Simulation summary

La₃Mn₂Sb₃O₁₄ in R3̄m
functional: DFT (r2SCAN)
theoretical widest gap near the Fermi level: 0.901 eV
theoretical gap between filled and empty levels: 0.901 eV

magnesium dicarbide in P4₂/mnm
functional: RS-DDH
theoretical widest gap near the Fermi level: 4.580 eV
theoretical gap between filled and empty levels: 4.580 eV

RbKAgP in P21/m, neutral P vacancy, 32-atom cell
functional: DD-RSH-CAM
remark: doubtful: the k-mesh, or the interpolation on it, may be too coarse
theoretical widest gap near the Fermi level: 1.082 eV

NiAs-type MgTe in P63/mmc
functional: DFT (PBEsol)
theoretical widest gap near the Fermi level: 0.821 eV
theoretical gap between filled and empty levels: 0.821 eV
lab value: MgTe (F-43m): band gap = 3.5 eV (quoted in the Experimental column of Table 1)

Sc3GaO6 in Cmc21, In substituting for Ga, 1 in 4
functional: DD-RSH-CAM
theoretical widest gap near the Fermi level: 6.436 eV
theoretical gap between filled and empty levels: 6.436 eV

GeP, sheet
functional: DFT (LDA)
theoretical widest gap near the Fermi level: 1.188 eV
theoretical gap between filled and empty levels: 1.188 eV

Zr₂S₃Te in C2/m
functional: HSE06+D3(BJ)
theoretical widest gap near the Fermi level: 0.448 eV
theoretical gap between filled and empty levels: 0.448 eV

MgBeSi₂As₄ in I4̄
functional: r2SCAN+D4
theoretical widest gap near the Fermi level: 1.456 eV
theoretical gap between filled and empty levels: 1.456 eV

Rb₂PdH₆ in Fm3̄m, Rb-site Ba (BaRb), 1-in-8 replacement
functional: DSH
remark: doubtful: the result may have an error that comes from the set-up or the analysis
theoretical widest gap near the Fermi level: 4.806 eV

Be₂CdHgTe₄ in I4̄, neutral vacancy on the Te sublattice (VTe), 40-atom supercell
functional: DSH
theoretical widest gap near the Fermi level: 2.357 eV
theoretical gap between filled and empty levels: 2.357 eV

Pb₆SSe₄Te in P1, neutral native S interstitial (Sᵢ), 36-atom supercell
functional: hybrid DFT (HSE06)
theoretical widest gap near the Fermi level: 0.705 eV
theoretical gap between filled and empty levels: 0.705 eV

MgCu₂SiS₂Se₂ in Fmm2
functional: hybrid DFT (HSE06)
theoretical widest gap near the Fermi level: 2.435 eV
theoretical gap between filled and empty levels: 2.435 eV